Calculated properties

- ordered In0.5Ga0.5Se (space group R3m): HSE06@PBE (remark: doubtful: the step to a band edge, which was taken from another method's bands, may not hold here) calculated band gap 0.7 eV
- WTi4C5 (space group R-3m), under biaxial strain of -0.75% in the (0001) plane: PBEsol calculated band gap 0.0 eV
- BiSbTe3 (space group R3m): GW (G0W0 from PBE) (remark: doubtful: the k-mesh, or the interpolation on it, may be too coarse) calculated band gap 0.3 eV
- SiO2 (space group P3_121), under biaxial strain of +3.6% in the (0001) plane: r2SCAN calculated band gap 6.4 eV [measured: unstrained SiO2 (quartz, P3121): band gap = 9.0 eV (approximate)]
- ordered Hf0.5Zr0.5O2 (space group P-4m2): HSEsol calculated band gap 5.9 eV
- Mg2SnGeO6 (space group R3), at 8 GPa: WC calculated band gap 3.5 eV
- IrAl3 (space group C2/m), lattice fixed to that of NiAl3: PBEsol calculated band gap 0.0 eV
- B1 InN: LDA calculated band gap 0.3 eV [measured: InN (phase not stated): band gap = 0.7 eV (typical value)]
- ZrGeSiO6 (space group P2): HSE06@PBE calculated band gap 6.2 eV
- PbCdS2 (space group P3m1): PBEsol calculated band gap 1.0 eV
- ordered Zr1.5Hf1.5N4 (space group R-3m): PBEsol calculated band gap 0.6 eV
- Mg4CdZnO6 (space group P2/m), at 4 GPa: HSE06@PBE calculated band gap 4.2 eV
- Au6CdZrSe6 (space group R3), +1.5% biaxial strain parallel to (0001), zero out-of-plane strain: HSE06 (remark: doubtful: the step to a band edge, which was taken from another method's bands, may not hold here) calculated band gap 1.2 eV
- Ca3MnO4 (space group C2/m), +1% biaxial strain in the (010) plane: LDA+U calculated band gap 2.4 eV
- Ta2W2CN3 (space group Imm2), [100] axis strained uniaxially by -1.2%: PBEsol calculated band gap 0.0 eV
- YPdSb (space group F-43m), lattice fixed to that of YNiSb: LDA calculated band gap 0.3 eV
- cubic perovskite CaTiO3: HSEsol calculated band gap 3.3 eV [measured: CaTiO3 (Pnma): band gap = 3.5 eV (powder)]
- Ti2HfCN2 (space group Immm), at 8 GPa: PBE calculated band gap 0.0 eV
- ScTeCl, two-dimensional structure, uniaxially strained by +1% along a shortest lattice vector: PBEsol calculated band gap 2.0 eV
- wurtzite GaN (space group P6_3mc): r2SCAN calculated band gap 2.3 eV [measured: band gap = 3.4 eV (hexagonal)]
- YScInN3 (space group I4mm), -3% biaxial strain in the (100) plane: GW (G0W0 from PBEsol) calculated band gap 1.3 eV
- CoTiF6 (space group Fm-3m), -4.5% biaxial strain parallel to (001), zero out-of-plane strain: AM05 (remark: not the ground state) calculated band gap 0.0 eV
- ZnCd2WN4 (space group Pc), +1.5% biaxial strain parallel to (001), zero out-of-plane strain: PBE0@PBE calculated band gap 3.1 eV
- Mg2CdZnO4 (space group P3m1): GW (G0W0 from PBEsol) calculated band gap 2.2 eV
- GaHf2NbO8 (space group I-4): HSE06@PBE calculated band gap 5.1 eV
- PdPtGeSi (space group Pm): PBE calculated band gap 0.0 eV
- CdZnS2 (space group Ima2), -3% biaxial strain in the (100) plane: HSE06@PBE calculated band gap 2.4 eV
- In5GaAs6 (space group P-4m2), lattice fixed to that of In5GaSb6: SCAN calculated band gap 0.0 eV
- ordered In0.5Al0.5N (space group P3m1), +1% uniaxial deformation along [0001], cell otherwise fixed: HSE06@PBE calculated band gap 2.0 eV [measured: In0.5Al0.5N (alloy, wurtzite, P63mc): optical gap = 2.56 eV (film, sputtered on sapphire, degenerate n-type 10^20-10^21 cm-3, Burstein-Moss shifted)]
- YTaO4 (space group P-4m2), at 9 GPa: GW (G0W0 from PBE) calculated band gap 3.6 eV [measured: YTaO4 (P2/c) at ambient pressure: band gap = 5.1 eV (powder, absorption edge and luminescence excitation)]
- ordered Sn0.75Ge0.25O2 (space group Cm), lattice fixed to that of Ti3GeO8: PBE calculated band gap 2.4 eV
- NaLiSi2 (space group Imm2), at 6 GPa: HSEsol calculated band gap 0.0 eV